Simulation summary

Task: estimate the Boltzmann equation in r2SCAN result for hexagonal AlInO$_3$ (space group P6$_3$/mmc).
Answer: relative coherence contribution to the lattice thermal conductivity at 300 K (BTE, r2SCAN) 1.00 %, lattice thermal conductivity anisotropy ratio κ$_{max}$/κ$_{min}$ at 300 K (BTE, r2SCAN) 1.15, r2SCAN phonon thermal conductivity κ$_{ph}$ in the direction of poorest heat conduction at 300 K 26.3 W/(m K), average phonon linewidth-to-frequency ratio at 300 K from the Boltzmann transport equation with r2SCAN 1.00 % and directionally averaged lattice thermal conductivity κ$_L$ at 300 K from the r2SCAN phonon BTE 28.91 W/(m K)

Task: estimate the Boltzmann equation in the hybrid HSE06, with Cu's mass set to 107.9 result for tetragonal Ga$_5$CuSe$_8$ (space group P$\bar{4}$2m) (temperature: 300, mass of: Cu, mass: 107.9).
Answer: wave-like tunneling fraction of κ$_L$ at 300 K from the HSE06 Boltzmann transport equation with one element's atomic mass altered 2.57 %, relative contribution of four-phonon processes to the scattering of heat-carrying modes at 300 K, from the HSE06 Boltzmann transport equation with the atomic mass of one element modified 9.1 %, 50% heat accumulation mean free path Λ$_{50}$ at 300 K from the Boltzmann transport equation (HSE06, mass substitution on one element) 95.0 nm, κ$_L$ along a at 300 K (HSE06 BTE, one element's mass changed) 5.68 W/(m K), κ$_L$ along b at 300 K (BTE, HSE06, one element's mass modified) 5.68 W/(m K) and c-axis κ$_L$ at 300 K (HSE06, phonon BTE, one element's mass modified) 3.30 W/(m K)

Q: What does r2SCAN+rVV10 give for orthorhombic MoYN$_3$ (space group Pna2$_1$)?
A: The ρ$_{calc}$ is 6.25 g cm⁻³, the formation energy ΔE$_{cp}$ relative to the most competing phases is 14 meV atom⁻¹ and the cohesion energy is 6.09 eV atom⁻¹.

Task: estimate the r2SCAN+rVV10 result for orthorhombic InMg$_2$AgTe$_4$ (space group Pmn2$_1$).
Answer: compression modulus 41 GPa

Q: What does DFT-r2SCAN give for a (110)-oriented surface of orthorhombic Al$_2$MgGeN$_4$ (space group Pmn2$_1$)?
A: The surface energy γ is 2.06 J/m^2.

Task: estimate the r2SCAN+rVV10 result for rhombohedral BiSb (space group R3m).
Answer: formation energy -0.01 eV atom⁻¹

Q: What does an index that was given by hand give for rhombohedral ZrSc$_8$N$_6$ (space group R$\bar{3}$) (gap: HSE06, wavelength: 365, period: 100, width: 30, height: 150) (remark: with an index that was given by hand)?
A: The wire-grid polarisation extinction ratio for 365 nm light is 8.1 dB, the wire-grid transmittance T at λ = 365 nm is 82 %, the film RI at 365 nm is 2.88 and the film extinction coefficient at 365 nm is 0.55.

Task: estimate the r2SCAN+rVV10 result for rhombohedral GaHgSbTe (space group R3m) (temperature: 300, grain: 1) (remark: without scattering by electrons).
Answer: r2SCAN-BTE phonon thermal conductivity at 300 K, maximised over all directions 2.14 W/(m K), r2SCAN-BTE orientationally averaged lattice thermal conductivity at 300 K in the isotopically pure limit 1.83 W/(m K), r2SCAN-BTE κ$_l$ ∥ a at 300 K 2.14 W/(m K), κ$_L$ along b at 300 K (r2SCAN, phonon BTE) 2.14 W/(m K) and κ$_{ph}$ ∥ c (300 K, BTE, r2SCAN) 1.20 W/(m K)

Task: estimate the a Pourbaix diagram (r2SCAN, with tabulated energies of ions and oxides) result for hexagonal GaMgNd (space group P$\bar{6}$2m) (pH: 7).
Answer: ΔG$_{pbx}$ (pH 7, 1.23 V) 6.65 eV atom⁻¹, mole fraction of constituent elements other than O and H leached or evolved as gas at 1.23 V, pH 7 67 % and volume of oxygen-bearing solid decomposition products relative to the original volume at 1.23 V and pH 7 0.4

Task: estimate the DFT-r2SCAN result for cubic ZrCa$_6$O$_8$ (space group Fm$\bar{3}$m).
Answer: formation energy -3.33 eV atom⁻¹

Q: What does DFT-HSE06 give for hexagonal Nb$_2$Sr$_4$O$_9$ (space group P6$_3$/m)?
A: The formation energy is -3.01 eV atom⁻¹.

Task: estimate the r2SCAN+rVV10 result for tetragonal Hf$_3$Te$_2$ (space group I4/mmm).
Answer: ρ$_{calc}$ 10.60 g cm⁻³, formation energy ΔE$_{cp}$ relative to the most competing phases -31 meV atom⁻¹, cohesion energy 5.72 eV atom⁻¹ and density of states at the Fermi level 0.38 per eV per atom